Calculated properties

Rh, Mo at a substitutional site (MoRh), 1 in 27 / r2SCAN meta-GGA / density of electronic states g(E) within roughly 0.4 eV on either side of the Fermi level: 1.202 states/eV per atom
LaCuZnGa2 (I-4m2), Li incorporated on the Cu sublattice (LiCu), 1 in 5 / HSEsol / density of electronic states g(E) within roughly 0.4 eV on either side of the Fermi level: 0.326 states/eV per atom
Mo4C3 (R3m), (11-20) surface, 4.5 Å film / HSE12 / density of electronic states g(E) within roughly 0.2 eV on either side of the Fermi level: 0.225 states/eV per atom
ordered FeSi0.5Ge0.5 (P4/mmm) / MACE-MPA-0 (machine-learned potential) / Hill-averaged shear modulus GH: 111.2 GPa / Hill Young's modulus EH: 294.0 GPa / mixing enthalpy with respect to Pm-3m FeSi and Pm-3m FeGe: 35.54 meV/atom / Poisson's ratio (Voigt–Reuss–Hill average): 0.322 / polycrystalline longitudinal sound velocity: 7.247 km s⁻¹ / isotropic aggregate VS: 3.713 km s⁻¹
M-YNbO4, Cu incorporated on the Nb sublattice (CuNb), 1 in 4 / DD-RSH-CAM / calculated largest spacing between adjacent energy levels near the Fermi level: 3.093 eV / calculated highest occupied to lowest unoccupied eigenvalue gap: 2.921 eV [lab value: undoped YNbO4 (monoclinic fergusonite, C2/c): band gap 4.55 eV (powder, UV-vis diffuse reflectance)]
Hf5Cu3 (P4/mmm) / DFT (PBEsol) / density of electronic states g(E) within roughly 0.4 eV on either side of the Fermi level: 0.763 states/eV per atom
VCu2, film, in (101) orientation,, about 10 Å thick ({331} on the underlying cubic axes), with Ni for the outermost Cu / HSE06 hybrid DFT / calculated E_gap: 0.00 eV
Ca3MgIn (Cmcm), (001) face, 10.9 Å film / HSE12s / calculated E_gap: 0.00 eV
YTlSSe (P63mc) / HSE06 hybrid DFT / calculated largest spacing between adjacent energy levels near the Fermi level: 1.926 eV / calculated highest occupied to lowest unoccupied eigenvalue gap: 1.926 eV
Al3Ga3PAs2Sb3 (Cm) / DFT (PBEsol) / enthalpy of formation: -0.21 eV atom⁻¹
ordered Ga0.5Al0.5Sb (Pca21) / PET-OMat-S (machine-learned potential) / Hill-averaged shear modulus GH: 26.69 GPa / Hill Young's modulus EH: 66.84 GPa / Poisson's ratio (Voigt–Reuss–Hill average): 0.252 / HV (empirical estimate): 4.030 GPa / polycrystalline longitudinal sound velocity: 3.958 km s⁻¹ / isotropic aggregate VS: 2.279 km s⁻¹ [lab value: Ga0.5Al0.5Sb (alloy, F-43m): Knoop hardness 335 kgf/mm² (polycrystal)]
Mg2Sc2Au2AgZn (P-4m2) / r2SCAN+SOC / density of electronic states g(E) within roughly 0.4 eV on either side of the Fermi level: 0.487 states/eV per atom
YPt3As (I4mm), (100) surface, 6.0 Å film / r2SCAN meta-GGA / density of electronic states g(E) within roughly 0.2 eV on either side of the Fermi level: 0.479 states/eV per atom
Sr3PtAl3Sn2 (P-62m) / r2SCAN meta-GGA / atomic volume: 25.3 Å^3/atom
2H-AgAlO2, W incorporated on the Ag sublattice (WAg), 1 in 8 / DFT (PBEsol) / substitutional energy: 2.79 eV
La4Bi3Te (I4/mmm), Ge substituting for Bi (site 1 of 2), 1 in 12 / DFT (PBEsol) / substitutional energy: 0.47 eV
TiTaMoRu (F-43m), neutral Ta-on-Ti antisite, 32-atom cell, from the pure elements / SG4 (remark: doubtful: it includes the strain energy of another functional's geometry) / ΔEf: 0.02 eV
2H-TaS2 (P63/mmc), Sn incorporated on the S sublattice (SnS), 25% Sn / optPBE-vdW / density of electronic states g(E) within roughly 0.4 eV on either side of the Fermi level: 0.532 states/eV per atom
La2Co5B4 (Fmmm) / DFT (PBEsol) / density of electronic states g(E) within roughly 0.4 eV on either side of the Fermi level: 0.475 states/eV per atom
Al3InGa2Te6 (Cm) / AM05 (remark: doubtful: it includes the strain energy of another functional's geometry) / mixing enthalpy with respect to C2/m In2GaTe3 and C2/m Al2GaTe3: 1.282 meV/atom
SrSnSeTe (Pmm2), neutral Sn-on-Te antisite defect (SnTe), 32-atom cell / r2SCAN meta-GGA (remark: doubtful: the moment doesn't fit the electron count, so bands are partly filled on this k-mesh) / net magnetic moment of the simulation cell (spin only): 1 μ_B / max. atomic spin moment ms: 0.412 μ_B
fergusonite LuNbO4 (C2/c), P substituting for O (3-fold site), 1 in 16 / AM05 / calculated highest occupied to lowest unoccupied eigenvalue gap: 0.262 eV
Ti2Ta2Ru3Cu (R3m), Ni incorporated on the Cu sublattice (NiCu), 1 in 4 / HSE06 hybrid DFT / density of electronic states g(E) within roughly 0.4 eV on either side of the Fermi level: 0.354 states/eV per atom
CsAgZrF6 (P312), neutral F vacancy, 54-atom cell, from the pure elements / r2SCAN meta-GGA / ΔEf: 5.48 eV
Ca2Nb3O8 (C2/m), Bi substituting for Nb (site 2 of 2), 1 in 6 / SCAN+rVV10 (remark: doubtful: it includes the strain energy of another functional's geometry) / substitutional energy: 4.70 eV
orthorhombic PtSi (Pnma) / optB86b-vdW / density of electronic states g(E) within roughly 0.4 eV on either side of the Fermi level: 0.255 states/eV per atom
CaAg3In (I4mm) / N12 / density of electronic states g(E) within roughly 0.2 eV on either side of the Fermi level: 0.425 states/eV per atom
Nb2VMo (F-43m) / HSE06 hybrid DFT / calculated E_gap: 0.00 eV
KInGe2O6 (C2/c), (001) surface, 5.4 Å film / MACE-MPA-0 (machine-learned potential) / surface energy σ: 0.84 J/m2
Ca2MnSnSe4 (P2/m), neutral vacant Se site (VSe) (next to 3 Ca, 1 Mn and 2 Sn), 32-atom cell / HSE06 hybrid DFT / calculated largest spacing between adjacent energy levels near the Fermi level: 1.051 eV / calculated highest occupied to lowest unoccupied eigenvalue gap: 1.051 eV / net magnetic moment of the simulation cell (spin only): 20 μ_B / max. atomic spin moment ms: 4.696 μ_B
GeSb2Te4 (R3m), Zn substituting for Sb (site 1 of 2), 1 in 8 / DFT-LDA (remark: doubtful: it includes the strain energy of another functional's geometry) / substitutional energy: -0.08 eV
Y3Ir2Pd (Cmmm) / HISS / density of electronic states g(E) within roughly 0.4 eV on either side of the Fermi level: 0.318 states/eV per atom / Hill-averaged shear modulus GH: 49.14 GPa / Hill Young's modulus EH: 130.5 GPa / Poisson's ratio (Voigt–Reuss–Hill average): 0.328